Computed values

Formula	Space group	Method	Remark	Result	experiment
hexagonal CdSe	-	LDA	of the electrons alone, at long wavelengths	refractive index 2.86; birefringence 0.00329	refractive index 2.45, size of the birefringence 0.019 (single crystal, positive (ne > no))
BaB6	Pm-3m	MS2	-	isotropic shear modulus 141 GPa; isotropic Young's modulus 325 GPa; isotropic Poisson's ratio 0.151; elastic constant C11 416 GPa; elastic constant C12 24.8 GPa; elastic constant C13 24.8 GPa	Young's modulus 385 GPa (298 K)
fluorite-type CoSi2	-	optB88-vdW	-	lattice constant a 5.371 Å	a = 5.367 Å (CaF2 type (C1), X-ray diffraction)
Heusler Co2MnSi	Fm-3m	HSE06	-	formation energy -0.34 eV/atom	formation enthalpy -169 kJ/mol (at 298 K, by direct synthesis calorimetry)